crystal; space group; method; result; measured
FeO; C2/c; HSE06; "maximum magnetic moment on an individual atom 3.43 Bohr magnetons; magnetic polarization J 0.00 T; E(lowest non-FM order) − E(FM) -22 meV per magnetic atom"; FeO (Fm-3m): ordered moment 4.03 μB (for Fe, for the composition Fe₀.₉₉O, at 8 K, by neutron diffraction, on a powder)
elpasolite Cs₂KScCl₆; Fm-3m; diffusion Monte Carlo on cohesion (with LDA's fixed nodes, against r2SCAN); DMC correction to E_coh 0.02 eV atom⁻¹; -